Q: What does DFT-HSE06 give for MnZn3Te4 [P-42m] (biaxially strained by -1.6% in the (110) plane)?
A: The theoretical band gap is 2.24 eV.

As measured, Ga2AlN3 (alloy, P63mc) has a band gap of 4.09 eV (film, photoluminescence peak).
Task: estimate the GW (G0W0 from HSE06) result for Ga2AlN3 [P3m1] (at 5 GPa).
Answer: theoretical band gap 4.40 eV

Q: What does LDA+SOC give for Ca2CuSi [Amm2]?
A: The theoretical band gap is 0.00 eV.

Task: estimate the DFT-HSE06 result for Pb2MgS2Se [I4/mmm].
Answer: theoretical band gap 1.59 eV

Q: What does AM05 give for PbH4O2BrCl [Cm]?
A: The theoretical band gap is 3.59 eV.

Q: What does TPSS give for Ti3NbPd2 [P4/mmm]?
A: The theoretical band gap is 0.00 eV.

Q: What does HSE12 give for LiCdPTe4 [I-4] (under uniaxial strain of -2.4% in the [110] direction)?
A: The theoretical band gap is 1.70 eV.

Q: What does DFT-PBEsol give for K3Sc3Se2STe3 [Cm] (-0.8% uniaxial strain along [100])?
A: The theoretical band gap is 0.62 eV.

Task: estimate the GW (G0W0 from HSE06) result for Ga3BP4 [R3m].
Answer: theoretical band gap 1.84 eV

Q: What does DFT-HSE06 give for PtPdCuSn [I-4m2]?
A: The theoretical band gap is 0.00 eV.

Q: What does GLLB-SC give for Na2ZnSiS2Se2 [Fmm2]?
A: The theoretical band gap is 2.67 eV.

Task: estimate the DFT-HSE06 result for Mg6In2N [P4/mmm].
Answer: theoretical band gap 0.00 eV

Task: estimate the HSE12s result for HfZr2C2 [C2/m].
Answer: theoretical band gap 0.00 eV

Q: What does PBEsol+DMFT give for CoMn7 [Fm-3m] (same cell size and shape as CoNi7)?
A: The theoretical band gap is 0.00 eV.

Task: estimate the DFT-r2SCAN result for InGaAl3P5 [Imm2] (biaxially strained by -0.5% in the (001) plane).
Answer: theoretical band gap 1.82 eV

Q: What does PBEsol0 give for Y3ScPt4Sb4 [P-43m]?
A: The theoretical band gap is 1.61 eV.